| Formula | Space group | Case | observed | Functional | Remark | Result |
|---|---|---|---|---|---|---|
| elpasolite Cs2NaInCl6 | - | - | optical gap 4.9 eV (powder, UV-vis absorption) | AM05 | - | calculated Eg (direct) 3.077 eV |
| In4GaN5 | Imm2 | - | - | PET-OMAD-S+D3(BJ) (machine-learned potential) | - | atomic volume 14 Å^3/atom |
| ScCu4In | F-43m | +1.6% uniaxial deformation along [001] | - | BLYP | - | N(E) within ~0.2 eV of EF 0.148 states/eV per atom; E_strain 1.136 meV atom⁻¹; uniaxial stress σ (positive in tension) 1.468 GPa |
| B19 TiPd | Pmma | - | TiPd (Pm-3m): volume 16.08 Å³/atom (diffraction) | GGA-PBEsol | - | atomic volume 15 Å^3/atom |
| Lu2S2Te | Immm | - | - | optB88-vdW | - | atomic volume 28 Å^3/atom |
| Pb2ZnO2I2 | C2/m | - | - | rVV10 | without LO-TO splitting | maximum zone-center phonon frequency (no LO-TO splitting) 538 cm-1 |
| V4InC2As | P-6m2 | - | - | r²SCAN | - | N(E) within ~0.2 eV of EF 0.620 states/eV per atom |
| Ti3C2N | P-3m1 | - | - | optB86b-vdW | - | N(E) within ~0.2 eV of EF 0.243 states/eV per atom |
| Ga5Al3P8 | P3m1 | - | - | GGA-PBEsol | - | static refractive index n(0) averaged over directions 3.107 |
| Ru2Rh4In5Ga | I4mm | - | - | HISS | - | calculated band gap 0.0 eV |
| AsOF | P-1 | at a pressure of 2 GPa | - | r2SCAN+D3(BJ) | - | calculated Eg (direct) 4.296 eV |
| Cu2MgSiS4 | Pc | - | - | GGA-PBEsol | - | enthalpy of formation -0.7 eV/atom |
| Mg2SSe | I-42d | (001) biaxial strain, ε = -1% | - | HSE | - | calculated Eg (direct) 4.058 eV |
| LuH2Cl | R-3m | at the lattice parameters of LuH2Br | - | HSE06+D3(BJ) | without LO-TO splitting | maximum zone-center phonon frequency (no LO-TO splitting) 1347 cm-1 |
| SbCrF6 | R-3 | - | - | PBEsol+U | - | total magnetic moment per atom 0.4 μB per atom |
| SrGeSb2O8 | C2/m | - | - | HSE | doubtful | hole eff. mass (directional harmonic avg.) 2.222 m_0 |
| HfCu4Zn | F-43m | - | - | HSE | - | N(E) within ~0.4 eV of EF 0.178 states/eV per atom |
| VPtGe | P21/m | - | - | HSE | without LO-TO splitting | maximum zone-center phonon frequency (no LO-TO splitting) 337 cm-1 |
| BeCdGeSO3 | P1 | - | - | GGA-PBEsol | doubtful: the cell and its end members may not have kept one structure | mixing energy relative to BeCdGeO4 and BeCdGeS4 in the I-4 structure 7.080 meV atom⁻¹ |
| 1T-HfSe2 | P-3m1 | at 1 GPa | HfSe2 (P-3m1): band gap 1.13 eV (n-type) | evGW0@r2SCAN | - | calculated band gap 1.3 eV |
| Sr2PdPtCd6 | Amm2 | - | - | GGA-PBEsol | - | enthalpy of formation -0.4 eV/atom |
| IrAg2Co3 | P2/m | - | - | SevenNet-l3i5 (machine-learned potential) | - | atomic volume 14 Å^3/atom |
| CdHg2Mg2Te5 | R3m | - | - | HSE | - | calculated Eg (direct) 0.865 eV |
| Mg2Te3O | P21 | - | - | GGA-PBEsol | - | enthalpy of formation -1.0 eV/atom |
| Zn2Sb | P63/mmc | - | - | HSE | doubtful: it includes the strain energy of another functional's geometry | enthalpy of formation 0.2 eV/atom |
| Rb3Cr3Se2S4 | P1 | - | - | revTPSS | - | maximum local spin moment 3.028 μ_B |
| Na2CaMgAs2 | P-4m2 | - | - | PET-OMat-S (machine-learned potential) | - | incompressibility 27 GPa |
| Ti4ZnInC2 | P-6m2 | - | - | optB88-vdW | - | enthalpy of formation -0.7 eV/atom |
| NbPd2P2 | P-3m1 | - | - | HSE | - | N(E) within ~0.2 eV of EF 0.408 states/eV per atom |
| Sc3GaN4 | Cmmm | (010) biaxial strain, ε∥ = -1.5%, ε⊥ = 0 | - | r²SCAN | - | mean nearest-neighbour distance 2.166 Å; minimum first-shell distance around Ga 2.133 Å; maximum first-shell Ga–neighbour separation r_max 2.288 Å |
| Mg2Zn3SSe4 | Cm | - | - | LDA | - | enthalpy of formation -0.9 eV/atom |
| TiCu2Al2 | I4/mmm | - | - | rev-vdW-DF2 | - | N(E) within ~0.2 eV of EF 0.435 states/eV per atom; spin polarization ratio near the Fermi energy 11.99 %; maximum local spin moment 0.614 μ_B |